First-principles data

When Hf₃O₈Si in I4̄2m, no. 121 is calculated with G0W0 with the Bethe-Salpeter equation (from r2SCAN) (remark: estimated for the indirect exciton, with the direct one at 6.22 eV), the computed optical gap E_opt from G_0W_0 plus the Bethe-Salpeter equation is 5.98 eV.
We ran G0W0 with the Bethe-Salpeter equation (from r2SCAN) on Al₃O₆Y in C2/c, no. 15 (remark: estimated for the indirect exciton, with the direct one at 6.96 eV) and found that its computed optical gap E_opt from G_0W_0 plus the Bethe-Salpeter equation is 6.66 eV.
When Ba2CdTe3 in Pnma is calculated with G0W0 with the Wannier-Mott model (from r2SCAN) (remark: with the binding by the Wannier-Mott model), the computed optical gap E_opt from G_0W_0 plus the Bethe-Salpeter equation is 2.61 eV and the lowest zero-momentum exciton energy EX (G0W0/BSE) is 2.61 eV.
When La₂O₆W in I4̄2m, no. 121 is calculated with G0W0 with the Bethe-Salpeter equation (from r2SCAN) (remark: estimated for the indirect exciton, with the direct one at 5.34 eV), the computed optical gap E_opt from G_0W_0 plus the Bethe-Salpeter equation is 5.18 eV.
We ran G0W0 with the Bethe-Salpeter equation (from r2SCAN) on O₈TiWY₂ in C2, no. 5 (remark: estimated for the indirect exciton, with the direct one at 4.15 eV) and found that its computed optical gap E_opt from G_0W_0 plus the Bethe-Salpeter equation is 4.01 eV.
When quartz-type gallium phosphate is calculated with G0W0 with the Bethe-Salpeter equation (from r2SCAN) (remark: estimated for the indirect exciton, with the direct one at 7.46 eV), the computed optical gap E_opt from G_0W_0 plus the Bethe-Salpeter equation is 7.32 eV. As measured, it has a band gap of 7.1 eV.
We ran G0W0 with the Wannier-Mott model (from r2SCAN) on Ag₂K₂Se₄Sn in P2/c, no. 13 (remark: with the binding by the Wannier-Mott model) and found that its computed optical gap E_opt from G_0W_0 plus the Bethe-Salpeter equation is 2.06 eV and its lowest zero-momentum exciton energy EX (G0W0/BSE) is 2.06 eV. As measured, Ag2K2Se4Sn (monoclinic) has a band gap of 1.8 eV (single crystal).
We ran G0W0 with the Bethe-Salpeter equation (from r2SCAN) on orthorhombic calcium hafnate in Pnma, no. 62 and found that its computed optical gap E_opt from G_0W_0 plus the Bethe-Salpeter equation is 6.38 eV, its lowest zero-momentum exciton energy EX (G0W0/BSE) is 6.38 eV and its computed Eb of the optical-gap exciton is 0.51 eV.
We ran G0W0 with the Wannier-Mott model (from r2SCAN) on Rb2SnTe5 in I4/mcm (remark: with the binding by the Wannier-Mott model) and found that its computed optical gap E_opt from G_0W_0 plus the Bethe-Salpeter equation is 1.18 eV and its lowest zero-momentum exciton energy EX (G0W0/BSE) is 1.18 eV.
When Hf₅K₄O₁₂ in P3̄m1, no. 164 is calculated with G0W0 with the Bethe-Salpeter equation (from r2SCAN), the computed optical gap E_opt from G_0W_0 plus the Bethe-Salpeter equation is 4.96 eV, the lowest zero-momentum exciton energy EX (G0W0/BSE) is 4.97 eV and the computed Eb of the optical-gap exciton is 0.43 eV.
We ran G0W0 with the Wannier-Mott model (from r2SCAN) on Be₃Se₄Zn in I4̄2m, no. 121 (remark: with the binding by the Wannier-Mott model) and found that its computed optical gap E_opt from G_0W_0 plus the Bethe-Salpeter equation is 4.10 eV and its lowest zero-momentum exciton energy EX (G0W0/BSE) is 4.10 eV.
When HgSbTe₃Tl in Cmc2₁, no. 36 is calculated with G0W0 with the Wannier-Mott model (from r2SCAN) (remark: estimated for the indirect exciton, with the direct one at 0.91 eV, and with the binding by the Wannier-Mott model), the computed optical gap E_opt from G_0W_0 plus the Bethe-Salpeter equation is 0.67 eV.